Calculated properties

| crystal | space group | system | functional | remark | highest phonon wavenumber at q = 0 (without LO–TO splitting) [cm⁻¹] | observed |
|---|---|---|---|---|---|---|
| Hf2NbAg | P4/mmm | - | DFT (PBEsol) | without LO-TO splitting | 194 | - |
| beta-plumbic oxide | P4_2/mnm, #136 | +1.5% [100] uniaxial strain, lateral dimensions fixed | MACE-MPA-0 (machine-learned potential) | without LO-TO splitting | 593 | unstrained PbO2 (P42/mnm): highest zone-centre phonon = 653 cm⁻¹ (Raman) |